Calculated properties

| Compound | Space group | System | expt. | Functional | Remark | Average volume per atom [Å3/atom] |
|---|---|---|---|---|---|---|
| CuCdSe2 | R3m | - | - | r²SCAN | - | 24.2 |
| fcc Mo | - | - | Mo (Im-3m): volume = 15.58 Å³/atom (diffraction) | GGA-PBEsol | - | 15.6 |
| MgHgZnTe3 | Imm2 | - | - | GGA-PBEsol | - | 31.9 |
| BVC2 | P63mc | - | - | PET-OMat-S (machine-learned potential) | - | 9.1 |
| HfTaC2 | R-3m | - | - | r²SCAN | - | 11.7 |
| SnSi2O6 | C222 | -1.5% biaxial strain in the (100) plane | - | GGA-PBE | - | 16.3 |
| SnPb5Si2 | Cm | - | - | GGA-PBE | - | 36.0 |
| ordered MoSe1.5Te0.5 | P3m1 | - | - | SevenNet-l3i5+D3(BJ) (machine-learned potential) | - | 21.0 |
| Mg7V | I4/mmm | - | - | GGA-PBE | - | 21.5 |
| Zn6SeTe5 | Cmmm | - | - | PET-MAD-S 1.6 (machine-learned potential) | - | 22.8 |
| Ti4CdAlC2 | P-6m2 | -1.6% biaxial strain in the (10-10) plane | - | GGA-PBEsol | - | 13.8 |
| Ga2Al4SbAs5 | P3m1 | - | - | GGA-PBE | - | 25.2 |
| Sc2Bi2S3 | R-3m | - | - | rev-vdW-DF2 | - | 26.0 |
| MgO | P4/mmm | - | MgO (Fm-3m): volume = 9.28 Å³/atom (77 K, diffraction) | optB88-vdW | - | 15.8 |
| Mn2Ta2O7 | Fd-3m | -0.8% biaxial strain in the (001) plane | - | SevenNet-l3i5 (machine-learned potential) | not the ground state | 12.5 |
| InCuO | Cmme | - | - | GGA-PBE | - | 18.7 |